Simulation summary

Compound, Space group, Case, Method, Remark, Result, observed
CdMg3SeTe3, Pmm2, -, MACE-MPA-0 (machine-learned potential), -, incompressibility 36 GPa, -
Hf2TiVN4 (hafnium titanium vanadium nitride), Cmmm, -, SCAN, doubtful, net magnetization 0.19 Bohr magnetons per atom, -
HfZrO4, I-42m, -, rev-vdW-DF2, -, ΔE vs. Pmmn order -0.752 meV per atom, -
fluorite-type LuH2, -, -3% biaxial strain in the (001) plane, GGA-PBEsol, -, V/N 9.9 Å^3/atom, unstrained LuH2 (Fm-3m): volume = 10.62 Å³/atom (diffraction)
Mg5S4Se, I4/mmm, -, revTPSS, doubtful, electron effective mass 0.34 m₀, -
Ge2NCl, -, "sheet, -1% biaxial strain in its plane", GGA-PBE, -, calculated minimum direct energy gap 1.250 eV, -
V2MoP12 (vanadium molybdenum phosphide), C2/c, -, GGA-PBE, -, largest single-site spin moment (m_max) 0.930 Bohr magnetons, -
B2 AlSc, Pm-3m, -, PET-OMat-S (machine-learned potential), -, V/N 19.3 Å^3/atom, -
Ag3Fe2TaO6 (silver iron tantalum oxide), C2/m, -, PBE+U, -, net magnetization 0.00 Bohr magnetons per atom, -
ScNbO4 (scandium niobium oxide), I-4m2, -, GGA-PBEsol, -, min. optical phonon freq. at Γ (imag. as negative) -43.05 cm-1, -
Sn2SeTe, P4/mmm, +2.25% biaxial strain in the (100) plane, WC, -, calculated electronic band gap 0.00 eV, -
HfTi3O8 (hafnium titanium oxide), Cm, -1.5% biaxial strain in the (001) plane, GGA-PBE, -, electron effective mass 1.10 m₀, -
CuIn5Se8 (copper indium selenide), P-42m, -, PBE0, -, calculated electronic band gap 1.76 eV, CuIn5Se8 (P-42m): band gap = 1.32 eV (film)
GeBi3SbTe7, P3m1, -, r2SCAN+rVV10, -, hole conductivity effective mass (directional harmonic mean) 0.087 m₀, -
NbMoCN, P3m1, -, PET-OMAD-S (machine-learned potential), without LO-TO splitting, top zone-centre optical mode 704 cm-1, -
intermetallic NbV, Cmmm, -2.4% biaxial strain in the (010) plane, MACE-MPA-0 (machine-learned potential), -, min. optical phonon freq. at Γ (imag. as negative) 177.0 cm-1, -